Simulation summary

HfTi5W2Zn4 (I4/mmm) by HSE06 hybrid DFT -> volume 16.2 Å3/atom
Ga1 Hf2 N1 (P6_3/mmc, hexagonal) by LAK -> average DOS within approximately ±0.2 eV of the Fermi level 0.293 states/eV per atom
SnI2 (C2/m) by r2SCAN+rVV10 -> computed Eg (direct) 2.025 eV; vs experiment: SnI2 (layered 2H-PbI2 type (1T) monolayer, P-3m1): band gap = 2.94 eV (monolayer, film, scanning tunnelling spectroscopy)
Al1 B1 Ga1 In1 Sb4 (P222, orthorhombic) by SCAN+rVV10 (remark: doubtful: it includes the strain energy of another functional's geometry) -> formation energy from the elements 0.10 eV per atom
Ge3 S2 Se3 Sn2 (R3m, rhombohedral) by DFT-LDA (remark: doubtful: it relaxed to a cell whose proportions differ from the given one's by over 8%) -> formation energy from the elements -0.36 eV per atom
CaIn2PbCl6 (R3) by HSE06 hybrid DFT -> computed Eg (direct) 4.270 eV
Al1 Nb5 (Cmmm, orthorhombic) by r2SCAN+D3(BJ)-ATM -> computed energy gap 0.00 eV
zirconium monogermanide (Cmcm, orthorhombic), +3% (001) biaxial strain, out-of-plane dimension fixed by DFT-LDA -> computed energy gap 0.00 eV; vs experiment: unstrained ZrGe (Pnma): band gap = 0 eV (metallic, no gap)
Na2InAlSe3S (P1) by DFT (PBEsol) -> static dielectric constant ε0 8.6
Ni2 Si2 Sr1 (I4/mmm, tetragonal), -3.6% (001) biaxial strain by DFT (PBEsol) -> volume 15.7 Å3/atom
Co3 Cu1 Ni1 Ta1 (R3m, rhombohedral) by r2SCAN+rVV10 -> magnetization M 0.72 Bohr magnetons per atom
Sr2AuZn (Amm2) by HSE06 hybrid DFT (remark: doubtful: it includes the strain energy of another functional's geometry) -> formation energy from the elements -0.45 eV per atom
Cu2InGa (P4/mmm) by DFT-LDA (remark: doubtful) -> mean carrier speed at the Fermi energy 8.932 10⁵ m/s
Au1 Pt1 Sc1 Zn1 (F-43m, cubic) by DFT (PBEsol) -> lowest zone-centre optic mode frequency (negative when imaginary) 72.83 1/cm
TiAl3-type TaPd3, uniaxially strained by +1.2% along [100] by WC -> average DOS within approximately ±0.2 eV of the Fermi level 0.368 states/eV per atom, mean carrier speed at the Fermi energy 5.201 10⁵ m/s
Al1 N3 P1 Sb3 (P3m1, trigonal) by HISS+SOC -> volume 21.4 Å3/atom
WN2 (P-6m2), -1.2% biaxial strain in the (10-10) plane by r2SCAN meta-GGA -> static dielectric constant ε0 13.1
Ag2 Ni1 Si1 (I4/mmm, tetragonal) by r2SCAN+rVV10 -> formation energy from the elements 0.22 eV per atom
CoNiSn2 (P-3m1) by DFT (PBEsol) (remark: without LO-TO splitting) -> maximum zone-center phonon frequency (no LO-TO splitting) 243 1/cm
Cs1 F4 Tl1 Zn1 (I4mm, tetragonal) by HSE06 hybrid DFT -> lattice constant a 4.224 Å, length of lattice vector c 14.83 Å, crystallographic density Dx 6.006 g cm⁻³, average distance from each atom to its closest neighbor 2.278 Å
Ta2W2Mo (I4mm) by HISS+SOC -> computed energy gap 0.00 eV
Ag1 O2 Rb5 Te1 (P4/mmm, tetragonal) by MACE-MPA-0 (machine-learned potential) -> volume 34.8 Å3/atom
Hg8 S3 Se1 Te4 (P3m1, trigonal) by Stillinger-Weber (force field) -> bulk elastic modulus 50 GPa
Hf2 N1 Ta1 Ti1 (P4/mmm, tetragonal) by SevenNet-0 (machine-learned potential) (remark: without LO-TO splitting) -> maximum zone-center phonon frequency (no LO-TO splitting) 390 1/cm